formula, space group, experimental value, functional, remark, result
CoKO2, "R-3c, no. 167", -, r²SCAN+U, the magnetic order is undecided, largest atomic magnetic moment 2.61 Bohr magnetons; saturation magnetisation μ_0M_s 0.22 T; energy change from FM to the most stable non-FM ordering -139 meV per magnetic atom
MoO7P2, "P2_1, no. 4", -, r²SCAN+U, -, largest atomic magnetic moment 1.14 Bohr magnetons; saturation magnetisation μ_0M_s 0.17 T; energy change from FM to the most stable non-FM ordering 1 meV per magnetic atom
Ag2Cl4I2Tc, "I4/mmm, no. 139", -, r²SCAN+rVV10, -, largest atomic magnetic moment 2.26 Bohr magnetons; saturation magnetisation μ_0M_s 0.15 T; abs((N_↑ − N_↓)/(N_↑ + N_↓)) at EF 52 %; energy change from FM to the most stable non-FM ordering 4 meV per magnetic atom
Ba2Cu2O5Pd, "Cmmm, no. 65", -, r²SCAN, -, largest atomic magnetic moment 0.48 Bohr magnetons; saturation magnetisation μ_0M_s 0.00 T; abs((N_↑ − N_↓)/(N_↑ + N_↓)) at EF 0.0 %; energy change from FM to the most stable non-FM ordering -39.3 meV per magnetic atom
Ba2CuO5Sn, "P4/mmm, no. 123", -, r²SCAN+rVV10, -, largest atomic magnetic moment 0.58 Bohr magnetons; saturation magnetisation μ_0M_s 0.00 T; energy change from FM to the most stable non-FM ordering -73 meV per magnetic atom
Fe5Na3O9, "P2_1, no. 4", -, r²SCAN+U, -, largest atomic magnetic moment 3.70 Bohr magnetons; saturation magnetisation μ_0M_s 0.00 T; energy change from FM to the most stable non-FM ordering -295 meV per magnetic atom
Cs2Te3V, "C2/m, no. 12", -, r²SCAN+rVV10, -, largest atomic magnetic moment 0.86 Bohr magnetons; saturation magnetisation μ_0M_s 0.00 T; energy change from FM to the most stable non-FM ordering -20 meV per magnetic atom
Co2H, Pnnm, -, r²SCAN, -, largest atomic magnetic moment 1.70 Bohr magnetons; saturation magnetisation μ_0M_s 1.66 T; abs((N_↑ − N_↓)/(N_↑ + N_↓)) at EF 64 %; energy change from FM to the most stable non-FM ordering 207 meV per magnetic atom
O5PTiV, "C2/c, no. 15", -, r²SCAN, -, largest atomic magnetic moment 2.09 Bohr magnetons; saturation magnetisation μ_0M_s 0.00 T; energy change from FM to the most stable non-FM ordering -4 meV per magnetic atom
NiRhCuSn, F-43m, -, r²SCAN, -, largest atomic magnetic moment 0.12 Bohr magnetons; saturation magnetisation μ_0M_s 0.04 T; abs((N_↑ − N_↓)/(N_↑ + N_↓)) at EF 0.0 %; energy change from FM to the most stable non-FM ordering 0.7 meV per magnetic atom
AgF6MoNa, "P-31c, no. 163", -, r²SCAN+U, the magnetic order is undecided, largest atomic magnetic moment 1.13 Bohr magnetons; saturation magnetisation μ_0M_s 0.18 T; energy change from FM to the most stable non-FM ordering 0.0 meV per magnetic atom
Bi3Fe5O12, Ia-3d, "Bi3Fe5O12 (garnet, Ia-3d): saturation magnetisation 0.12 T (reactive ion beam sputtered film on Gd3ScGa5O12)", r²SCAN+U, -, largest atomic magnetic moment 3.97 Bohr magnetons; saturation magnetisation μ_0M_s 0.23 T; energy change from FM to the most stable non-FM ordering -209 meV per magnetic atom
Ca7Fe2O10, "P-3m1, no. 164", -, r²SCAN+U, -, largest atomic magnetic moment 3.70 Bohr magnetons; saturation magnetisation μ_0M_s 0.00 T; energy change from FM to the most stable non-FM ordering -124 meV per magnetic atom
F5IMnSr2, "Immm, no. 71", -, HSE, -, largest atomic magnetic moment 4.27 Bohr magnetons; saturation magnetisation μ_0M_s 0.00 T; energy change from FM to the most stable non-FM ordering -11 meV per magnetic atom
CsMnBr3, P63/mmc, "ordered moment 3.3 μB (for Mn, neutron diffraction)", r²SCAN, -, largest atomic magnetic moment 4.48 Bohr magnetons; saturation magnetisation μ_0M_s 0.00 T; energy change from FM to the most stable non-FM ordering -32 meV per magnetic atom
Mn2Os, "Pnma, no. 62", -, r²SCAN, -, largest atomic magnetic moment 3.44 Bohr magnetons; energy change from FM to the most stable non-FM ordering -315 meV per magnetic atom
AsNiV, "P-62m, no. 189", -, r²SCAN, -, largest atomic magnetic moment 1.81 Bohr magnetons; saturation magnetisation μ_0M_s 0.00 T; abs((N_↑ − N_↓)/(N_↑ + N_↓)) at EF 0.0 %; energy change from FM to the most stable non-FM ordering -28.1 meV per magnetic atom
La5O12Re2, "Cmmm, no. 65", -, r²SCAN, -, largest atomic magnetic moment 0.11 Bohr magnetons; saturation magnetisation μ_0M_s 0.04 T; abs((N_↑ − N_↓)/(N_↑ + N_↓)) at EF 100 %; energy change from FM to the most stable non-FM ordering 34 meV per magnetic atom
MnNiO6W, "P-31c, no. 163", -, GGA-PBE, -, largest atomic magnetic moment 2.26 Bohr magnetons; saturation magnetisation μ_0M_s 0.12 T; energy change from FM to the most stable non-FM ordering -112.1 meV per magnetic atom
AlMoO3, "R-3, no. 148", -, r²SCAN+U+rVV10, -, largest atomic magnetic moment 1.63 Bohr magnetons; saturation magnetisation μ_0M_s 0.00 T
Cr2NRbTe2, "Pmm2, no. 25", -, r²SCAN+rVV10, -, largest atomic magnetic moment 2.54 Bohr magnetons; saturation magnetisation μ_0M_s 0.00 T; energy change from FM to the most stable non-FM ordering -40 meV per magnetic atom
CrVO3F, P21, -, r²SCAN+U, -, largest atomic magnetic moment 2.35 Bohr magnetons; saturation magnetisation μ_0M_s 0.77 T; energy change from FM to the most stable non-FM ordering 10.9 meV per magnetic atom
Cl6FeK3Na, "P2_1/m, no. 11", -, r²SCAN+U+rVV10, the magnetic order is undecided, largest atomic magnetic moment 3.56 Bohr magnetons; saturation magnetisation μ_0M_s 0.10 T
Fe2NaO4, "P-1, no. 2", -, r²SCAN+U, -, largest atomic magnetic moment 3.99 Bohr magnetons; saturation magnetisation μ_0M_s 0.00 T; energy change from FM to the most stable non-FM ordering -65 meV per magnetic atom
CoCrF6Na, "R3, no. 146", -, r²SCAN+U, -, largest atomic magnetic moment 2.64 Bohr magnetons; saturation magnetisation μ_0M_s 0.62 T; energy change from FM to the most stable non-FM ordering 2.1 meV per magnetic atom
Gd2MgO6Ti, "P2_1/c, no. 14", -, r²SCAN, -, largest atomic magnetic moment 6.85 Bohr magnetons; saturation magnetisation μ_0M_s 0.00 T; energy change from FM to the most stable non-FM ordering -2 meV per magnetic atom
NpPS, P21/m, -, r²SCAN, -, largest atomic magnetic moment 3.56 Bohr magnetons; abs((N_↑ − N_↓)/(N_↑ + N_↓)) at EF 56 %
EuIr2P2, "P3_221, no. 154", -, r²SCAN, -, largest atomic magnetic moment 6.75 Bohr magnetons; saturation magnetisation μ_0M_s 0.00 T; energy change from FM to the most stable non-FM ordering -1 meV per magnetic atom
Cu2F6Na, "C2/c, no. 15", -, r²SCAN, -, largest atomic magnetic moment 1.05 Bohr magnetons; saturation magnetisation μ_0M_s 0.00 T; energy change from FM to the most stable non-FM ordering -30 meV per magnetic atom
CdI2-type Br2V, "P-3m1, no. 164", -, r²SCAN, -, largest atomic magnetic moment 2.54 Bohr magnetons; saturation magnetisation μ_0M_s 0.00 T; energy change from FM to the most stable non-FM ordering -27 meV per magnetic atom
I6Mg2Zr, "P-3m1, no. 164", -, r²SCAN+rVV10, -, largest atomic magnetic moment 0.97 Bohr magnetons; saturation magnetisation μ_0M_s 0.00 T; energy change from FM to the most stable non-FM ordering -66 meV per magnetic atom
CsO, I4/mmm, -, r²SCAN+U, -, largest atomic magnetic moment 0.90 Bohr magnetons; saturation magnetisation μ_0M_s 0.00 T; energy change from FM to the most stable non-FM ordering -40 meV per magnetic atom